Task: estimate the rMS-RPBEl result for intermetallic LaPtSn in P6̄m2.
Answer: cell volume per atom 24.8 A^3/atom
Measurements on LaPtSn (Pnma) find a volume of 23.63 Å³/atom (diffraction).

Task: estimate the LDA result for LaSnN (lanthanum tin nitride) in P4/nmm.
Answer: cell volume per atom 23.6 A^3/atom

Q: What does PET-MAD-S 1.6 (machine-learned potential) give for CaPo in Fm3̄m?
A: The cell volume per atom is 34.6 A^3/atom.

Q: What does MACE-MPA-0 (machine-learned potential) give for K₂Ag₂ZrS₄ (potassium silver zirconium sulfide) in C222?
A: The cell volume per atom is 28.0 A^3/atom.